Computed values

formula	space group	system	functional	remark	result	measured
NaLiS2	P3m1	+1.5% biaxial strain in the (0001) plane, other dimensions held	PBEsol+D3	-	strain energy 2.278 meV per atom; avg. in-plane stress (+ = tension) 1.259 GPa	-
trigonal Fe₂PdMn	P3m1, #156	+2% biaxial strain parallel to (0001), zero out-of-plane strain	rVV10	not the ground state; doubtful	calculated bandgap 0.0 eV	-
cubic Ga₃AlN₄	P4̄3m, #215	under biaxial strain of +1% in the (001) plane	PBE0@PBE	-	calculated bandgap 4.2 eV	Al0.25Ga0.75N (alloy): optical gap = 4.2 eV (film, nanostructure, 10 K, approximate absorption edge, waveguide layer in GaN quantum dot heterostructure, photoluminescence excitation)
monoclinic Cu₂InAlO₄	C2/m, #12	+1% [100] uniaxial strain	PBEsol	doubtful	mean ε_trans -0.375 %	-
tetragonal Ga₂S₂Te	I4₁md, #109	external pressure of 1 GPa	PET-OMat-S+D3(BJ) (machine-learned potential)	-	lowest zone-centre optic mode frequency (negative when imaginary) 39.25 cm⁻¹	-
cubic perovskite PbTiO₃	-	input space group Pmmm, No. 47	LDA	-	calculated bandgap 1.5 eV	-
ScAlN2	P4/mmm	-	r2SCAN	-	atomic volume 10 Å^3/atom	-
cubic NaLiTa₂O₆	Fm3̄m, #225	-	PBEsol	-	atomic volume 12 Å^3/atom	-
hexagonal SrZrTe₃	P6₃/mmc, #194	-	PET-OMat-S (machine-learned potential)	-	atomic volume 34 Å^3/atom	-
B2 FeAl	-	under biaxial strain of +1% in the (110) plane	PBE	-	N(E) within ~0.2 eV of EF 1.089 states/eV per atom; Fermi-surface average of vF 3.133 10⁵ m/s; spin polarization near EF -74.42 %; maximum site-projected spin moment 0.742 μ_B	unstrained FeAl (Pm-3m): ordered moment = 0 μB (for Fe)
GeZrSi2O8	I-4m2	-	MACE-MPA-0 (machine-learned potential)	without LO-TO splitting	highest Γ-point phonon frequency 1042 cm⁻¹	-
Ho5Co2Bi	I4/mcm	-	PBE	-	unit cell dimension a 7.539 Å; lattice parameter c 13.88 Å	-
cubic Ru₅Rh₃	Im3̄m, #229	-	SevenNet-l3i5 (machine-learned potential)	without LO-TO splitting	highest Γ-point phonon frequency 211 cm⁻¹	-
Na3TaNb2O9	P-3m1	-	HSE06@PBE	-	calculated Eg^dir 3.865 eV	-
tetragonal HfZrGe₂O₈	I4̄, #82	under biaxial strain of +3% in the (100) plane	PBE	-	lattice parameter c 10.96 Å; mass per unit volume 6.800 g/cm3; mean nearest-neighbor separation 1.861 Å; minimum first-shell distance around O 1.803 Å; distance from O to its farthest first-shell neighbor 1.811 Å; out-of-plane strain normal to (100) -2.207 %	-
monoclinic RuIr₄Co₃	P2, #3	-	PBE	doubtful	heat of formation 0.1 eV per atom	-